Q: What does r2SCAN meta-GGA give for ErNiRu in Imma?
A: The volume is 16 Å³/atom.

Task: estimate the r2SCAN+rVV10 result for CrSi2-type TaGe2.
Answer: volume 16 Å³/atom
As measured, TaGe2 (P6222) has a volume of 15.79 Å³/atom (diffraction).

Task: estimate the r2SCAN meta-GGA result for CuCa5Si3 in P63/mcm, No. 193.
Answer: volume 25 Å³/atom

Task: estimate the r2SCAN+U result for RuCoSrO5 in P21/c, No. 14.
Answer: volume 12 Å³/atom

Task: estimate the r2SCAN meta-GGA result for Al2MnSi in P42/mnm, No. 136.
Answer: volume 15 Å³/atom

Task: estimate the r2SCAN+U result for V2Al4O9 in P-3c1, No. 165.
Answer: volume 9 Å³/atom

Q: What does r2SCAN meta-GGA give for SnGa3Ba2 in Pmm2, No. 25?
A: The volume is 30 Å³/atom.

Task: estimate the HSE06 hybrid DFT result for GaMgAgSe3 in Cm, No. 8.
Answer: volume 26 Å³/atom